Calculated properties

- rock-salt ZnO (Fm-3m), +1.5% shear strain between [110] and [001]: DFT (PBE) computed minimum direct energy gap 1.859 eV; vs lab value: unstrained ZnO (hexagonal, P63mc): band gap = 3.35 eV
- CrPt2CoO4 (No. 12), (001) plane strained biaxially by -1.5%: DFT (PBEsol) average of the two in-plane principal stresses (tension taken as positive) -6.824 GPa
- TlGaSSe, freestanding sheet: r²SCAN+D3(BJ) (remark: doubtful) CBM depth below vacuum 5.34 eV
- CaMnSb2 (P4/nmm): DFT (PBE) formation energy from the elements -0.48 eV per atom
- HfMoN2 (P-3m1): SevenNet-0 (machine-learned potential) K_0 291 GPa
- AgTaO3 (No. 167): DFT (PBEsol) (remark: doubtful) static dielectric constant ε_0 249.7; vs lab value: static permittivity = 150 (powder, dielectric measurement at 1 MHz)
- GeBiSbTe4, sheet: DFT-LDA (remark: doubtful) ionisation energy 5.51 eV
- NbTiSi4 (No. 12): DFT (r2SCAN) N(E) within ~0.4 eV of E_F 0.371 states/eV per atom